DFT results

* LiFeSSe (P3m1), (11-20) surface, 8.8 Å thin film: DFT (PBEsol) (remark: doubtful) work function 4.23 eV
* ordered Cd0.6Hg0.4Te (I-4m2), (100) surface, 6.9 Å thin film: PBE+D4 theoretical smallest direct gap 1.309 eV
* MoSSe (Cm), sheet, 2 layers: rev-vdW-DF2 (remark: doubtful) electron affinity 4.07 eV
* L10 NiFe: EAM (force field) volume 11.3 Å³ per atom; vs measured: volume = 11.49 Å³/atom (diffraction)
* ordered NbAs0.5P0.5 (Imm2), (010) surface, 5.1 Å thin film: r2SCAN meta-GGA theoretical band gap 0.00 eV
* Ru3CoNi2Al6 (P-3m1), neutral Ru vacancy (VRu) (site 2 of 2), vs. pure elements, 36 atoms/cell: DFT (PBEsol) formation energy 1.30 eV
* ScSbSe2Te (R3m): DFT (PBE) electron effective mass 0.49 electron masses
* orthorhombic PdS2: DFT-LDA density of states within about 0.4 eV of the Fermi level 0.168 states/eV per atom
* ReAg2Cl6 (R-3), neutral Re vacancy, 36-atom cell: r2SCAN+rVV10 (remark: not the ground state) net spin moment of the cell 5 μB, largest spin moment on one atom 1.353 μB
* TaSi2 (Fddd), (001) surface, 13.0 Å film: DFT-LDA density of states within about 0.2 eV of the Fermi level 0.616 states/eV per atom
* BiSbSe2Te (R3m), sheet, 1 layer: r2SCAN+D3(BJ) formation energy -0.21 eV per atom
* LaScBr4Cl2 (Pm): DFT (PBEsol) bulk modulus 13 GPa
* RuCuAl4 (R-3m): DFT (PBEsol) formation energy -0.24 eV per atom
* ordered InP0.5As0.5 (P3m1), (11-20) surface, 6.3 Å thin film: DFT (PBE) (remark: doubtful: it includes the strain energy of another functional's geometry) surface energy 0.48 J/m²
* ordered MoS0.25Se1.75 (P3m1), neutral antisite Se on the Mo sublattice (SeMo) (site 4 of 4), periodic cell with 36 atoms: LAK (remark: doubtful) net spin moment of the cell 0.354 μB, largest spin moment on one atom 0.175 μB
* MnS2 (P-1): PBE+D3(BJ) lattice constant a 6.035 Å, lattice constant b 6.069 Å, lattice constant c 6.144 Å, density 4.237 g/cm³, mean distance to the nearest neighbour 2.212 Å, mean spacing of the layers 5.759 Å; vs measured: MnS2 (Pa-3): density = 3.46 g/cm³
* Li3InGa (R3m), (11-20) surface, 4.6 Å thin film: RPBE (remark: doubtful) density of states within about 0.2 eV of the Fermi level 0.371 states/eV per atom
* α-SrSi2, (001) surface, 4.9 Å thin film: LAK theoretical band gap 0.00 eV; vs measured: bulk SrSi2 (SrSi2 type, P4332): band gap = 0.04 eV (thermal gap from carrier density at 180-300 K, Hall carrier density)
* KNaLi2Te2 (Pmma): DFT (PBE) (remark: doubtful: it includes the strain energy of another functional's geometry) formation energy -1.04 eV per atom
* SiGeN2O (P21), (100) surface, 4.8 Å film: HSE06@PBE theoretical smallest direct gap 4.080 eV
* RuNiAl2, (110)-cut slab, thickness ≈ 10 Å, Si substituted for the outermost Al: DFT (PBEsol) mean distance to the nearest neighbour 2.464 Å, height between the outermost atoms 8.383 Å, distance from a replaced site to the nearest atom of the rest of the film 2.425 Å
* ZrTiSe2Te2 (P2/m), neutral Zr vacancy, under -0.8% of biaxial strain in the (001) plane (on the ordered crystal's own axes), 24-atom cell, from the pure elements: MACE-MPA-0 (machine-learned potential) (remark: doubtful: it includes the strain energy of another functional's geometry) formation energy 4.30 eV
* L12 Pd3Pt: DFT (PBEsol) (remark: doubtful) energy of mixing from Pt and Pd in the Fm-3m structure -18.68 meV/atom
* In2Al2AsSb3 (Pmm2), Ti substituting for In (next to 2 As and 2 Sb), 1 in 8: DFT (PBEsol) net spin moment of the cell 0.980 μB, largest spin moment on one atom 0.768 μB
* HfTiN2 (Pmmn), (001) surface, 6.2 Å film: DFT (PBE) surface energy 2.71 J/m²
* rutile-type RuO2, (100) surface, 11.2 Å thin film: DFT (PBE) work function 5.69 eV; vs measured: RuO2 (tetragonal, P42/mnm): work function = 5.2 eV
* galena (PbS) (Fm-3m), Cl substituting for S, 1 in 16: DFT (PBEsol) (remark: doubtful: it includes the strain energy of another functional's geometry) substitution energy -0.27 eV
* ZrTiS2Se2 (P-3m1): PBE+D3(BJ) density of states within about 0.4 eV of the Fermi level 0.204 states/eV per atom, shear modulus (Hill average) 28.86 GPa, Young's modulus (Hill average) 69.41 GPa, elastic constant C11 122.3 GPa, elastic constant C12 24.23 GPa, elastic constant C13 10.59 GPa
* Ge2Si (I4/mmm), sheet, 1 layer: rev-vdW-DF2 mean distance to the nearest neighbour 2.706 Å, height between the outermost atoms 2.751 Å, lattice constant a 3.295 Å
* NaCdSb (Pnma), (010) surface, 9.4 Å thin film: DFT (PBEsol) ionization energy 3.76 eV
* rocksalt PbTe (Fm-3m), (001) surface, 9.8 Å thin film: DFT (PBEsol) ionization energy 4.28 eV; vs measured: PbTe (Fm-3m): ionisation energy = 5 eV (photoemission threshold)
* monoclinic HfO2 (P21/c): DFT (PBEsol) theoretical smallest direct gap 4.040 eV; vs measured: smallest direct gap = 5.61 eV (monoclinic, powder, 300 K, diffuse reflectance)